First-principles data

inverse spinel diiron nickel tetraoxide in Imma by vdW-DF-cx -> lattice parameter along the a axis 5.790 Å, lattice constant b 5.887 Å, lattice constant c 8.227 Å
LaPt in Cmcm by revPBE -> lattice parameter along the a axis 4.021 Å, lattice constant b 11.252 Å, lattice constant c 4.610 Å; vs observed: a = 3.974, b = 11.037, c = 4.558 Å (on the paper's own axes)
Ba3Dy2P4S16 in Pbcn by vdW-DF3-opt2 -> lattice parameter along the a axis 18.984 Å, lattice constant b 10.202 Å, lattice constant c 12.556 Å; vs observed: a = 19.112, b = 10.265, c = 12.602 Å (293 K, diffraction, on the paper's own axes)
red bronze KMo3O9 in C2/m by optB88-vdW -> lattice parameter along the a axis 14.341 Å, lattice constant b 7.716 Å, lattice constant c 6.415 Å, ∠(a, c) 92.47 degrees
ZrTe3O8 in Ia-3 by HSEsol -> lattice parameter along the a axis 11.257 Å; vs observed: a = 11.308 Å (293 K, diffraction)
neodymium(III) nitride (NdN) in Fm-3m by GGA-PBEsol -> lattice parameter along the a axis 5.110 Å; vs observed: a = 5.15 Å (NaCl type)
pyrite-type manganese diselenide in Pa-3 by PBE0 -> lattice parameter along the a axis 6.454 Å; vs observed: a = 6.428 Å (single crystal, single-crystal X-ray diffraction)
monoclinic GeP in C2/m by LDA -> lattice parameter along the a axis 14.172 Å, lattice constant b 3.659 Å, lattice constant c 8.881 Å, ∠(a, c) 96.74 degrees; vs observed: a = 15.14, b = 3.638, c = 9.19 Å (on the paper's own axes)
potassium fluoride (KF) in Fm-3m by GGA-PBE -> lattice parameter along the a axis 5.421 Å; vs observed: a = 5.3 Å
La4Cu6MnS10 in P-1 by revPBE+D3 (remark: D3 may have made this false) -> lattice parameter along the a axis 6.362 Å, lattice constant b 7.229 Å, lattice constant c 8.710 Å, unit-cell parameter α 83.24 degrees, ∠(a, c) 74.36 degrees, angle between the a and b axes 89.98 degrees
CsCl-type TmCd in Pm-3m by r2SCAN+D4 -> lattice parameter along the a axis 3.657 Å; vs observed: a = 3.645 Å (diffraction)
Ba9SrTi10O30 in P4 by HSEsol -> lattice parameter along the a axis 8.776 Å, lattice constant c 8.021 Å